{"formula": "GeBiSbS4", "case": "2D slab", "xc": "r²SCAN", "calculated lowest direct bandgap [eV]": 0.564}
{"formula": "ordered ZnS0.5Se0.5", "sg": "Cm, no. 8", "case": "(100) in-plane biaxial strain of +1%", "xc": "LDA", "calculated lowest direct bandgap [eV]": 1.429}
{"formula": "Tl2SnSe3", "sg": "P-1, no. 2", "case": "fixed K2SnSe3 cell", "xc": "HSE06@PBE", "calculated lowest direct bandgap [eV]": 1.749, "experiment": "unstrained Tl2SnSe3 (Pnma): band gap 1.3 eV"}
{"formula": "MgZnSi2O6", "sg": "C2/c", "case": "+0.75% shear strain between [100] and [010]", "xc": "HSE06+D3(BJ)", "remark": "doubtful: the cell may not be fully relaxed", "calculated lowest direct bandgap [eV]": 6.175}
{"formula": "SrCd4S5", "sg": "R-3m, no. 166", "case": "under an applied pressure of 1.5 GPa", "xc": "PBEsol", "calculated lowest direct bandgap [eV]": 0.787}
{"formula": "YSc2Ga2N5", "sg": "Imm2, no. 44", "case": "+1.6% uniaxial strain parallel to [001]", "xc": "r2SCAN+D3(BJ)", "calculated lowest direct bandgap [eV]": 1.379}
{"formula": "Ag2InGaSe4", "sg": "I-4, no. 82", "xc": "PBEsol", "remark": "doubtful: the gap is so narrow that the bands may be crossed or inverted", "calculated lowest direct bandgap [eV]": 0.029, "experiment": "AgGa0.5In0.5Se2 (alloy, I-42d): band gap 1.4 eV (optical transmission edge)"}
{"formula": "rock-salt PbTe", "case": "+2% uniaxial strain parallel to [001]", "xc": "HSE06@PBE", "calculated lowest direct bandgap [eV]": 1.162, "experiment": "unstrained PbTe (rocksalt, Fm-3m): smallest direct gap 0.32 eV (300 K, direct)"}
{"formula": "W3MoS2Se6", "sg": "P3m1, no. 156", "case": "-1.2% uniaxial strain parallel to [11-20]", "xc": "PBE+D3(BJ)", "calculated lowest direct bandgap [eV]": 1.269}
{"formula": "LaKO2", "sg": "P63/mmc, no. 194", "xc": "HSE06@PBE", "calculated lowest direct bandgap [eV]": 2.746}
{"formula": "ordered Ge0.3Si0.7", "sg": "R3m, no. 160", "case": "+2% biaxial strain parallel to (0001), zero out-of-plane strain", "xc": "PBEsol", "calculated lowest direct bandgap [eV]": 0.678}
{"formula": "LaYO3", "sg": "P3m1, no. 156", "case": "-2.25% uniaxial strain parallel to [1-100]", "xc": "RPBE", "calculated lowest direct bandgap [eV]": 4.517}